{"formula": "rhombohedral As₂Se₃", "sg": "R-3m", "xc": "DFT (LDA)", "volume [Å³ per atom]": 21.8, "expt.": "As2Se3 (P21/c): volume 25.93 Å³/atom (diffraction)"}
{"formula": "Sn₂SSe", "case": "ultrathin sheet, on the lattice of Ge2SSe", "xc": "DFT-PBEsol", "mean distance to the nearest neighbour [Å]": 2.652, "height between the outermost atoms [Å]": 3.301, "mean distance from the Sn site to its first shell of neighbours [Å]": 2.778}
{"formula": "α-MgH₂", "xc": "DFT-PBE", "static permittivity": 10.3}
{"formula": "hexagonal TaSiC₂", "sg": "P6₃mc", "xc": "PW91", "volume [Å³ per atom]": 12.5}
{"formula": "trigonal GaB₂N₂P", "sg": "P3m1", "xc": "DFT-PBEsol", "energy of formation [eV per atom]": -0.37}
{"formula": "Cs2SiF6", "sg": "Fm-3m", "xc": "DFT (r2SCAN)", "remark": "without LO-TO splitting", "top optical phonon [cm⁻¹]": 719, "expt.": "highest zone-centre phonon 723 cm⁻¹ (powder, infrared absorption in Nujol mull)"}
{"formula": "monoclinic In₄Ga₂P₅As", "sg": "Pm", "xc": "PET-OMAD-S (machine-learned potential)", "bulk modulus [GPa]": 66}
{"formula": "rhombohedral In₇P₆As", "sg": "R3m", "case": "-0.8% biaxial strain in the (0001) plane", "xc": "GFN1-xTB (tight binding)", "energy relative to the unstrained cell [meV/atom]": 1.230, "mean in-plane stress, positive in tension [GPa]": -0.932}
{"formula": "orthorhombic VPt₂", "sg": "Immm", "case": "on the lattice of VNi2", "xc": "DFT-PBEsol", "density of states within about 0.2 eV of the Fermi level [states/eV per atom]": 0.499, "mean Fermi velocity [10⁵ m/s]": 6.012, "Drude plasma energy (mean over directions) [eV]": 7.277, "resistivity times mean free path, ρλ (mean over directions) [10⁻¹⁶ Ω m²]": 6.744}
{"formula": "10H-ZnS", "xc": "DFT (r2SCAN)", "hole mass (harmonic mean over directions) [m_e]": 0.441, "expt.": "ZnS (phase not stated): hole mass 0.59 m_e"}
{"formula": "trigonal Lu₂YSc₃O₉", "sg": "P3m1", "case": "+3% biaxial strain in the (0001) plane, other dimensions held", "xc": "hybrid DFT (HSE06)", "computed smallest direct gap [eV]": 5.388}
{"formula": "Mo2PtNiSi4", "sg": "Pm", "case": "on the lattice of Ti2PtNiSi4", "xc": "DFT-PBEsol", "computed band gap [eV]": 0.00}
{"formula": "trigonal AgGaO₂", "sg": "P3m1", "xc": "DFT (LDA)", "volume [Å³ per atom]": 12.6, "expt.": "AgGaO2 (Pna21): volume 13.59 Å³/atom (293 K, diffraction)"}
{"formula": "orthorhombic PtIrGeSi", "sg": "Pmn2₁", "case": "+2% uniaxial strain along [010], other dimensions held", "xc": "r2SCAN+rVV10", "computed band gap [eV]": 0.00}
{"formula": "orthorhombic GeSn₂ZnO₄", "sg": "Imm2", "case": "at 3 GPa", "xc": "MS2", "computed smallest direct gap [eV]": 1.402}
{"formula": "wurtzite ZnSe", "case": "+1% uniaxial strain along [0001]", "xc": "DFT-PBE", "volume [Å³ per atom]": 23.6, "expt.": "unstrained ZnSe (P63mc): volume 22.39 Å³/atom (diffraction)"}
{"formula": "orthorhombic HfTiO₄", "sg": "Pmn2₁", "case": "+3.38% shear strain between [001] and [010]", "xc": "TPSS", "computed band gap [eV]": 3.51, "expt.": "HfTiO4 (orthorhombic, Pbcn): optical gap 3.42 eV (film, annealed, indirect allowed transition, XPS Hf:Ti 0.38:0.62, optical absorption)"}
{"formula": "tetragonal KSbF₆", "sg": "P4₂/mcm", "case": "at 5 GPa", "xc": "DFT-PBEsol", "hole mass (harmonic mean over directions) [m_e]": 4.746}
{"formula": "tetragonal InSc₅Al₂N₈", "sg": "I-4m2", "xc": "PET-OMat-S (machine-learned potential)", "bulk modulus [GPa]": 145}
{"formula": "orthorhombic Ge₃SiO₈", "sg": "Pmm2", "xc": "PW91", "remark": "doubtful: it includes the strain energy of another functional's geometry", "energy relative to the Immm order [meV/atom]": 4.210}
{"formula": "orthorhombic TiCoCuAl", "sg": "Pmm2", "xc": "DFT-PBEsol", "energy of formation [eV per atom]": -0.21}
{"formula": "trigonal SrCd₂Sb₂", "sg": "P-3m1", "xc": "DFT-PBEsol", "volume [Å³ per atom]": 29.7, "expt.": "volume 30.04 Å³/atom (diffraction)"}
{"formula": "hexagonal LiNbO₂", "sg": "P6₃/mmc", "case": "-2.4% uniaxial strain along [0001]", "xc": "DFT (LDA)", "mean electron mass [electron masses]": 1.54}
{"formula": "Sn3Si3N8", "sg": "C2", "xc": "DFT-PBEsol", "mean electron mass [electron masses]": 0.25}
{"formula": "trigonal NbW₂", "sg": "P-3m1", "xc": "DFT-PBE", "density of states within about 0.2 eV of the Fermi level [states/eV per atom]": 0.449, "mean Fermi velocity [10⁵ m/s]": 7.802}
{"formula": "orthorhombic GeZr₃O₈", "sg": "Pmmm", "xc": "DFT (r2SCAN)", "hole mass (harmonic mean over directions) [m_e]": 1.046}
{"formula": "monoclinic PtNiCu₂", "sg": "C2/m", "xc": "DFT-PBEsol", "lattice constant a [Å]": 8.540, "lattice constant b [Å]": 2.628, "lattice constant c [Å]": 4.404, "density [g/cm³]": 13.05, "mean distance to the nearest neighbour [Å]": 2.522, "β of the conventional cell [°]": 101.4}
{"formula": "rhombohedral GeSi₇C₈", "sg": "R3m", "xc": "SevenNet-l3i5 (machine-learned potential)", "bulk modulus [GPa]": 205}
{"formula": "rhombohedral AgNO₃", "sg": "R3c", "case": "+1% uniaxial strain along [0001]", "xc": "MACE-MPA-0+D3(BJ) (machine-learned potential)", "remark": "doubtful: it relaxed to a cell whose proportions differ from the given one's by over 8%", "volume [Å³ per atom]": 13.0, "expt.": "unstrained AgNO3 (Pbca): volume 12.97 Å³/atom (diffraction)"}
{"formula": "trigonal AsSbCl₃I₃", "sg": "P3", "xc": "r2SCAN+D3(BJ)", "computed smallest direct gap [eV]": 2.788}
{"formula": "rhombohedral Li₃Fe₃TeO₈", "sg": "R-3m", "case": "-0.8% uniaxial strain along [0001]", "xc": "DFT-PBEsol", "lattice constant a [Å]": 6.048, "lattice constant c [Å]": 14.54, "density [g/cm³]": 4.800, "mean distance to the nearest neighbour [Å]": 2.023, "shortest distance from Li to its first shell of neighbours [Å]": 2.138, "longest distance from Li to its first shell of neighbours [Å]": 2.207}
{"formula": "FeNi₂Cl₆", "case": "ultrathin sheet", "xc": "DFT-PBEsol", "energy of formation [eV per atom]": -0.69}